DFT results

| Formula | Space group | observed | Method | Cell volume per atom [A^3/atom] |
|---|---|---|---|---|
| GaH2Cl3 | No. 63 | - | r2SCAN+rVV10 | 20 |
| C12H18N2O3S | No. 2 | - | r2SCAN+rVV10 | 9 |
| ZrUNaSe4 | No. 74 | - | r2SCAN+rVV10 | 28 |
| orthorhombic USrO4 | - | - | r²SCAN | 15 |
| PuRbSe4 | No. 125 | - | r2SCAN+rVV10 | 28 |
| C16H12N6S4Zn | P-1 | - | r2SCAN+rVV10 | 12 |
| Ag4PtPd3 | No. 71 | - | r²SCAN | 16 |
| Rh5WSc2B2 | No. 127 | - | r²SCAN | 14 |
| Y2GeS | No. 166 | - | r²SCAN | 24 |
| InZn8Ca3 | No. 160 | - | r²SCAN | 19 |
| Pd5Te2 | No. 15 | - | r²SCAN | 18 |
| stibivanite-2O (VSb2O5) | - | volume 14.77 Å³/atom (diffraction) | r2SCAN+U | 15 |